Q: What does r2SCAN give for a (11-21)-oriented surface of Fe10Al6B (P-31m)?
A: The work function Φ is 4.09 eV.

Q: What does r2SCAN give for the (118) surface of Pt2In (I41/amd)?
A: The work function Φ is 4.73 eV.

Q: What does r2SCAN give for a (01-18)-oriented surface of Ti3MoC4 (R-3m)?
A: The work function Φ is 4.01 eV.

Q: What does r2SCAN give for the (130) surface of Pt3Ge2 (Cmcm)?
A: The work function Φ is 5.00 eV.

Task: estimate the r2SCAN result for a (0001)-oriented surface of ScCu3Al2 (P-3m1).
Answer: work function Φ 4.14 eV

Task: estimate the r2SCAN result for a (112)-oriented surface of ThPt2 (I4/mmm).
Answer: work function Φ 3.81 eV

Task: estimate the r²SCAN+rVV10 result for a (100)-oriented surface of Rh2Sn (Pnma).
Answer: work function Φ 4.54 eV

Q: What does r2SCAN give for the (10-11) surface of Zr2Co3Ga (P63/mmc)?
A: The work function Φ is 3.53 eV.

Q: What does r2SCAN give for the (015) surface of CaIrIn4 (Pmma)?
A: The work function Φ is 3.71 eV.

Task: estimate the r²SCAN+rVV10 result for a (0001)-oriented surface of 1T-NbSe2 (P-3m1).
Answer: work function Φ 5.11 eV
As measured, NbSe2 (P63/mmc) has a work function of 5.9 eV.

Q: What does r²SCAN+rVV10 give for a (0001)-oriented surface of CdSn2As2 (R-3m)?
A: The work function Φ is 4.48 eV.

Q: What does r2SCAN give for a (0001)-oriented surface of V2SnC MAX phase?
A: The work function Φ is 4.74 eV.

Q: What does r2SCAN give for a (211)-oriented surface of CsCl-type ScCd?
A: The work function Φ is 3.58 eV.

Q: What does r2SCAN give for a (11-26)-oriented surface of YIr3 (R-3m)?
A: The work function Φ is 4.35 eV.

Task: estimate the r²SCAN+rVV10 result for a (311)-oriented surface of CuIn2Se4 (Fd-3m).
Answer: work function Φ 5.47 eV

Task: estimate the r2SCAN result for a (105)-oriented surface of BaCdBi2 (I4/mmm).
Answer: work function Φ 3.50 eV

Task: estimate the r2SCAN result for a (310)-oriented surface of Ta3Al (Pm-3n).
Answer: work function Φ 4.19 eV

Task: estimate the r2SCAN result for the (20-3) surface of Er3Co2Ge4 (C2/m).
Answer: work function Φ 3.68 eV

Q: What does r2SCAN give for a (11-22)-oriented surface of Nb5Si3B (P63/mcm)?
A: The work function Φ is 4.20 eV.

Q: What does r²SCAN+rVV10 give for a (10-10)-oriented surface of Ti4GaC2 (P63/mmc)?
A: The work function Φ is 3.67 eV.

Q: What does r2SCAN give for the (010) surface of WAlB (Cmcm)?
A: The work function Φ is 3.37 eV.

Task: estimate the r2SCAN result for a (103)-oriented surface of RhCu2Al7 (P4/mnc).
Answer: work function Φ 4.24 eV

Q: What does r2SCAN give for a (10-1)-oriented surface of NiRhB (C2/m) (without spin polarization)?
A: The work function Φ is 5.21 eV.

Q: What does r²SCAN+rVV10 give for the (010) surface of PrRhIn4 (Cmcm)?
A: The work function Φ is 4.21 eV.